DFT results

In the lab, GeAs (monoclinic layered, C2/m) shows a band gap of 0.8 eV (single crystal, 77 K, scanning tunnelling spectroscopy). HISS predicts that GeAs [I4mm, #107] has a calculated energy gap of 0.00 eV. HISS+SOC gives VS2 [P6_3mc, #186] (remark: not the ground state; doubtful) a calculated energy gap of 0.00 eV.